Calculated properties

GGA-PBEsol predicts that RbBa2TaO5(100) surface (Immm, No. 71) (8.1 Å thick layer) has an ionisation energy of 3.53 eV.
DFT-LDA gives TlAt(001) surface (Fm-3m, No. 225) (14.0 Å thick layer) an ionisation energy of 5.45 eV.
GGA-PBEsol predicts that the (001) surface of LuVO4 (P2/c) (7.6 Å film) has an ionisation energy of 7.34 eV.
r2SCAN+rVV10 gives CsNa2H2F(010) surface (Immm, No. 71) (6.9 Å thick layer) an ionisation energy of 4.34 eV.
DFT-LDA gives the (110) surface of CsZnI3 (C2/m) (8.2 Å film) an ionisation energy of 5.44 eV.
DFT-LDA gives a sheet of Ge2SSe (Pmc21) (2 layers) (remark: doubtful) an ionisation energy of 4.62 eV. When Ge2SSe (alloy, Pnma) is measured, the ionisation energy is 5.6 eV (XPS).
vdW-DF3-opt2 predicts that RbH2OF(010) surface (Pnma, No. 62) (4.1 Å thick layer) (remark: doubtful: the cells may differ in a second way, such as a distortion that only some of them made, so their differences needn't come from the stated change) has an ionisation energy of 6.25 eV.
HSE gives ordered Mg0.4Cd0.6S0.4Se0.6(010) surface (Cm, No. 8) (8.4 Å thick layer) an ionisation energy of 6.65 eV.